molybdenum monoarsenide (MoAs) (space group No. 63) was studied in r²SCAN+SOC, where its density of states within about 0.4 eV of the Fermi energy equals 0.640 states/eV per atom.
La₄Au₃Pb (space group No. 25) (on the lattice of La4Au3Ge) was studied in mBEEF, where its calculated electronic band gap equals 0.00 eV.
In the lab, ZrTe (P-6m2) shows a volume of 23.68 Å³/atom (diffraction). Within SCAN, zirconium monotelluride (ZrTe) (space group No. 186) is found to have an average volume per atom of 28.2 Å3/atom.
Within r²SCAN, Ag₂I₄BrCl (space group No. 6) is found to have an average electron effective mass of 0.64 m0.
wolframite-type magnesium tungsten oxide (-1% uniaxial strain along [010]) was studied in HSE (remark: doubtful: two programs disagree under PBEsol), where its direction-averaged hole mass m_h (harmonic mean) equals 2.281 m0.
IrCu₄Al₅ (space group No. 123) was studied in PET-OMat-S (machine-learned potential) (remark: doubtful: it relaxed to a cell whose proportions differ from the given one's by over 8%), where its lowest ω_opt(Γ) (< 0 if imaginary) equals 64.53 cm^-1.
NbCrMo₄ (space group No. 65) was studied in SevenNet-0 (machine-learned potential), where its lowest ω_opt(Γ) (< 0 if imaginary) equals 65.94 cm^-1.
Within GGA-PBEsol, Sc₂Ir₃Pb₂ (space group No. 160) (on the lattice of Sc2Ir3Sn2) is found to have a density of states within about 0.2 eV of the Fermi energy of 0.345 states/eV per atom.
LaBr3 (space group R-3) was studied in r²SCAN+D3(BJ), where its elastic stiffness coefficient c13 equals 2.74 GPa, its elastic stiffness coefficient c33 equals 12.44 GPa, its elastic stiffness coefficient c44 equals 3.00 GPa and its Voigt-Reuss-Hill Poisson ratio ν_VRH equals 0.348.
Within r²SCAN, NiRuAl3 (space group Cmmm) is found to have a calculated electronic band gap of 0.00 eV.
Within r²SCAN+D4, SeTe (space group No. 12) (remark: doubtful) is found to have a ⟨v_F⟩ of 6.981 10⁵ m/s.
YIn₃AlN₅ (space group No. 44) (on the lattice of ScIn3AlN5) was studied in r²SCAN, where its direction-averaged hole mass m_h (harmonic mean) equals 0.630 m0, its isotropic shear modulus μ (Hill approximation) equals 42.98 GPa, its polycrystalline Young's modulus (Hill) equals 119.2 GPa, its Voigt-Reuss-Hill Poisson ratio ν_VRH equals 0.387 and its v_L (polycrystal) equals 6.137 km/s.
Ce₂Ir₃PdSi₄ (space group No. 115) was studied in GGA-PBEsol, where its bulk modulus B equals 176 GPa.
Within rev-vdW-DF2, GeSeTe (space group P21/m) is found to have a density of states within about 0.2 eV of the Fermi energy of 0.078 states/eV per atom.
GdBi2O4Cl (space group P4/mmm) was studied in PBEsol+SOC, where its net spin moment equals 0.87 μ_B/atom.
As measured, LuNi2 (Fd-3m) has a volume of 14.81 Å³/atom (diffraction). LuNi₂ Laves phase was studied in MACE-MPA-0 (machine-learned potential), where its average volume per atom equals 14.8 Å3/atom.
V₂MnRu₃ (space group No. 123) was studied in r²SCAN (remark: not the ground state), where its net spin moment equals 0.79 μ_B/atom.
Within HSE, CsAcSe₂ (space group No. 194) (on the lattice of CsAcTe2) is found to have a mean NN distance of 3.441 Å and an average Se-site bond length (3 nearest neighbors) of 3.244 Å.
Fe₄Ni (space group No. 87) was studied in SevenNet-l3i5 (machine-learned potential) (remark: without LO-TO splitting), where its highest phonon wavenumber at q = 0 (without LO–TO splitting) equals 231 cm^-1.
Within HSE, Ba2IrO6 (space group Fm-3m) (+4.5% biaxial strain in the (110) plane) (remark: doubtful: the cell isn't fully relaxed) is found to have a density of states within about 0.2 eV of the Fermi energy of 0.562 states/eV per atom, an E(ε) − E(0) of 15.90 meV atom⁻¹ and a mean in-plane normal stress in the tension-positive convention of 3.736 GPa.
HfZr3S3Se5 (space group Cm) (+3% shear strain between [010] and [100]) was studied in HSE06+D3, where its calculated electronic band gap equals 1.10 eV.
Ba₂Sc₂O₅ (space group No. 123) (at 20 GPa) was studied in r²SCAN, where its average volume per atom equals 13.8 Å3/atom.
Measurements on unstrained Ag2ZnSiS4 (Pc) find an optical gap of 3.28 eV. Ag2ZnSiS4 (space group Pc) (+1.5% uniaxial strain along [010]) was studied in GGA-PBEsol, where its calculated direct gap E_g,dir equals 1.760 eV.
Heusler TiRu₂Al (space group No. 225) was studied in MS2, where its density of states within about 0.2 eV of the Fermi energy equals 0.882 states/eV per atom and its ⟨v_F⟩ equals 3.319 10⁵ m/s.